DFT results

Co$_5$Ni$_7$ (Cmmm), (061) face by DFT-r2SCAN → adsorption energy of O by r2SCAN -0.35 eV
Nd5NSe4 (P-1), (110) surface by DFT-r2SCAN → surface energy 0.57 J/m2
Pt6Ga5Al (P-62m) by DFT-r2SCAN → shear modulus 40 GPa, Young's modulus 111 GPa
Zr5ZnSb2 (Pnma) by r2SCAN+rVV10 → net magnetic moment 0.00 μB/atom
C$_{15}$Ca$_6$Nb$_{10}$ (Im$\bar{3}$m) by DFT-r2SCAN → bulk modulus 197 GPa
AlNi$_2$Si$_3$ (Pn$\bar{3}$m) by DFT-r2SCAN → volume 13.2 Å³/atom
C$_3$Ir$_2$Ti$_4$ (P$\bar{3}$m1) by DFT-r2SCAN → formation energy -0.72 eV/atom
LaO$_{19}$Ta$_7$ (P$\bar{6}$c2) by DFT-r2SCAN → net magnetic moment 0.00 μB/atom
AlFe$_6$Ge (P4/mmm) by DFT-r2SCAN → largest atomic moment 2.65 μB, magnetisation 1.77 T, size of the spin polarisation at Fermi level 26 %, lead of parallel spins over the best other order 115 meV per magnetic atom
AlPt$_8$ (P$\bar{3}$1m) by DFT-r2SCAN → formation energy -0.32 eV/atom
Al$_2$C$_3$MgSi (Pmn2$_1$) by DFT-r2SCAN → static permittivity that screens a point charge 20.2
Cu11O12 (C2/m) by r2SCANh (remark: the magnetic order is undecided) → largest atomic moment 0.67 μB, magnetisation 0.00 T
Bi$_3$MnRh (Cmmm) by r2SCAN+rVV10 → exfoliation energy 33.0 meV/Å², exfoliation energy without the dispersion term 13.8 meV/Å²
As$_4$O$_6$ (P6$_3$/mmc) by DFT-HSE06 → calculated least direct gap 5.17 eV; vs experimental value: As4O6 (monoclinic, P21/c): band gap = 4.0 eV
ordered NiSe$_{0.5}$S$_{0.5}$ (R3m), (10$\bar{1}$0) face, slab: large by BEEF-vdW, on RPBE's structures → adsorption energy of H by BEEF-vdW 0.37 eV, adsorption energy of S by BEEF-vdW 0.00 eV, adsorption energy of H less that of S by BEEF-vdW 0.37 eV
O$_{13}$P$_4$Sr$_3$ (P$\bar{1}$) by r2SCAN+U, at the ground state's structure → estimated depth of Ce³⁺'s 5d level below the conduction band 1.57 eV
AlCaHfLaO$_6$ (Pc), (010) face by DFT-r2SCAN → ionization energy 6.11 eV
CoTa$_2$F$_{12}$·2H$_2$O (P1) by r2SCAN+rVV10 → largest atomic moment 2.56 μB, magnetisation 0.00 T, lead of parallel spins over the best other order -2 meV per magnetic atom
Nb$_2$O$_7$Y$_2$ (I4$_1$md), (101) face by DFT-r2SCAN → surface energy 0.80 J/m2
Cs2Sn2O3 (I213) by r2SCAN+rVV10 → volume 25.3 Å³/atom; vs experimental value: Cs2Sn2O3 (Pnma): volume = 26.63 Å³/atom (diffraction)
GaMg$_{14}$NaS$_{16}$ (I4/mmm) by DFT-HSE06 → volume 17.6 Å³/atom
Lu14ZrTe18 (P1) by r2SCAN+rVV10 → density 8.47 g/cm³, cohesive energy 4.91 eV/atom, states at Fermi level 0.364 per eV per atom
MgAlBO4 (Pnma) by DFT-r2SCAN → density 3.46 g/cm³, energy above competing phases -12 meV/atom, cohesive energy 6.29 eV/atom; vs experimental value: density = 3.48 g/cm³ (sinhalite, single crystal)
AlBa$_2$O$_6$Ta (R$\bar{3}$m) by DFT-r2SCAN → volume 13.4 Å³/atom